DFT results

crystal  symmetry  theory  volume [Å³/atom]  experimental value
Ca2MgSn3Te6  C2/m  r2SCAN+rVV10  31.4  -
tetragonal SrCaTc2O8  I-4  DFT-r2SCAN  13.8  -
monoclinic ordered Mg0.5Cd0.5Cl2  C2/m  r2SCAN+rVV10  23.4  -
tetragonal Y2MnPt3Si4  P-4m2  DFT-r2SCAN  17.1  -
monoclinic Li3Fe2(AsO4)3  P2_1/c  r2SCAN+U  11.8  volume 11.73 Å³/atom (diffraction)
Y3RhO6  R-3  DFT-r2SCAN  13.7  -
rhombohedral Ce3PuO8  R-3m  r2SCAN+U  13.3  -
triclinic C24H40N2Si2  P-1  r2SCAN+rVV10  8.9  -
LiCuP3O9  P212121  r2SCAN+U  11.0  volume 10.97 Å³/atom (diffraction)
tetragonal Ti5IrZn4  P4/mmm  DFT-r2SCAN  15.1  -
monoclinic LiCaPuO5  C2/c  DFT-r2SCAN  13.8  -
orthorhombic La2Mn3Sn5  Ibam  DFT-r2SCAN  24.3  -
CaNiAl2  Cmcm  DFT-r2SCAN  18.6  -
tetragonal TaCu2Zn  P4/mmm  DFT-r2SCAN  13.6  -
tetragonal NpIr2B2C  I4/mmm  DFT-r2SCAN  12.6  -
monoclinic Rb4GeSiO6  Cm  DFT-r2SCAN  18.8  -
trigonal CsNaNpCl6  P-31c  r2SCAN+rVV10  35.6  -
MgPt5P  P4/mmm  DFT-r2SCAN  15.2  -
tetragonal CaAu2Ga6  P4/mmm  DFT-r2SCAN  19.1  -
monoclinic La4Pd2Au5  P2/m  DFT-r2SCAN  24.6  -
monoclinic MgGa2Al6  C2/m  DFT-r2SCAN  16.7  -
trigonal SrZnBiH  P3m1  DFT-r2SCAN  22.5  -
monoclinic Mo2Pd6Pt  C2/m  DFT-r2SCAN  14.9  -
monoclinic La8Ir4In  C2/m  DFT-r2SCAN  31.0  -
orthorhombic RbMgScF6  Imma  DFT-r2SCAN  16.2  -
tetragonal NH4CsBr2  I4_1/amd  DFT-r2SCAN  22.2  -
HfAu4Al3  R-3m  DFT-r2SCAN  17.0  -
monoclinic MnGaIrO6  C2/c  r2SCAN+U  10.3  -
orthorhombic Sc5Hf3  Pmm2  DFT-r2SCAN  23.7  -
monoclinic TiNb3V  P2_1/m  DFT-r2SCAN  17.1  -
BC20BrF14  P-1  r2SCAN+rVV10  12.4  volume 13.07 Å³/atom (173 K, diffraction)
orthorhombic BaEuZnS3  Cmcm  r2SCAN+rVV10  25.2  -